First-principles data

Calculations on magnesium cadmium selenide (MgCd₂Se₃) (Cc) with HSE06 hybrid DFT yield a calculated band gap of 2.2 eV.
With SCAN, we obtain for a (112̄0) slab of rubidium iridium telluride (RbIrTe₂) (R3̄m) (4.1 Å film) a calculated band gap of 0.0 eV.
Calculations on a (0 1 0) slab of ytterbium bromide (YbBr₂) (Pnnm) (10.1 Å film) with r2SCAN meta-GGA (remark: 4f levels left out) yield a calculated band gap of 5.1 eV.
Calculations on intermetallic Sc₃Cu₂Al(1 0 1) (P4/mmm) (6.1 Å film) with HSE06 hybrid DFT yield a calculated band gap of 0.0 eV.
With HSE06 hybrid DFT, we obtain for InBNP(0 1 0) (Cm) (4.5 Å film) a calculated band gap of 1.1 eV.
Calculations on the (001) surface of Hf3TiIn (Cmcm) (6.5 Å film) with HSE06 hybrid DFT yield a calculated band gap of 0.0 eV.
Calculations on cesium gold bromide (Cs₅AuBr₄) (I4/mmm) with HSE12 yield a calculated band gap of 3.5 eV.
Calculations on Al₂CO(1 1 0) (I4̄2d) (9.4 Å film) with HSEsol yield a calculated band gap of 2.1 eV.
With MN15, we obtain for Cu₄ZnHgGe₂Se₆Te₂ (Amm2) a calculated band gap of 1.8 eV.
Calculations on ScPtCu (I4mm) with HSEsol yield a calculated band gap of 0.0 eV.
With HSE06 hybrid DFT, we obtain for Mg₂Pb₂Se₃Te (P1) a calculated band gap of 1.6 eV.
Calculations on CsIO₃(1 1 0) (Pmn2₁) (15.0 Å film) with HSE06 hybrid DFT yield a calculated band gap of 4.7 eV. In the lab, bulk CsIO3 (R3m) shows a band gap of 4.2 eV (powder).